r2SCAN+rVV10 gives Bi₆Ca₃Te₂Cl₈ [R3̄m, no. 166] a calculated band gap of 1.5 eV.
r2SCAN+rVV10 predicts that PbRb [I4₁/acd, no. 142] has a formation energy from the elements of -0.3 eV atom⁻¹.
r2SCAN meta-GGA predicts that CoK₃O₄ [I4̄2m, no. 121] has a mass per unit volume of 2.77 g/cm3, an E_hull (compound itself excluded from the hull) of 69 meV atom⁻¹ and a cohesive energy of the solid of 3.68 eV atom⁻¹.
r2SCAN meta-GGA gives MoCr₃Se₆ [R3̄, no. 148] a V/N of 20 Å^3/atom.
DFT (PBE) gives BeRb₂Cl₄ [P2₁/m, no. 11] a V/N of 31 Å^3/atom.
DFT (PBE) gives Na4SiS4 [P-43m] a net magnetization of 0.0 Bohr magnetons per atom.
DFT (PBE) gives BaPdS2 [Cmcm] a net magnetization of 0.0 Bohr magnetons per atom.
r2SCAN meta-GGA gives CuMgSm₄ [F4̄3m, no. 216] a mass per unit volume of 6.67 g/cm3, an E_hull (compound itself excluded from the hull) of 10 meV atom⁻¹ and a D(EF) of 0.94 per eV per atom.
PBEsol, quasi-harmonic to first order predicts that beta-LuBO₃ has an orientationally averaged linear TEC α at room temperature (GGA-PBEsol) of 3.6 ppm/°C, a mean linear CTE (300–1000 K, PBEsol) of 4.7 ppm/°C, a mode-averaged Grüneisen parameter at room temperature calculated with the PBEsol functional of 0.64, a coefficient of linear thermal expansion parallel to the a axis at room temperature calculated with PBEsol of -0.2 ppm/°C, a CTE along b at room temperature (PBEsol) of -0.2 ppm/°C and a CTE ∥ c at room temperature (PBEsol) of 11.2 ppm/°C. Experiment gives it a linear thermal expansion coefficient of 1.5 10⁻⁶/K (calcite, along a), a linear thermal expansion coefficient of -0.33 10⁻⁶/K (in the basal plane, 293 K, high-temperature powder XRD) and a linear thermal expansion coefficient of 11.69 10⁻⁶/K (along c, 293 K, high-temperature powder XRD).
DFT (PBE) predicts that Al₃Ni [Pnma, no. 62] has a net magnetization of 0.0 Bohr magnetons per atom.
r2SCAN meta-GGA gives Sr3Cu2Fe2O5Se2 [I4/mmm] a stabilisation energy of the lowest-energy order found (collinear or non-collinear) with respect to the candidate's own magnetic order of 0.0 meV per magnetic atom, a noncollinear stabilization energy with the crystal structure held fixed of 0.0 meV per magnetic atom, an energy lowering from the most stable collinear to a non-collinear spin structure of 0.0 meV per magnetic atom, an energy gain of noncoplanar order over the lowest coplanar or collinear state of 0.0 meV per magnetic atom, a ΔE = E(FM) − E(lowest order, noncollinear included) of 367 meV per magnetic atom and a magnetization allowing for noncollinear spins of 0.00 T.
r2SCAN meta-GGA gives Bi₂Sn [P3̄m1, no. 164] a V/N of 38 Å^3/atom.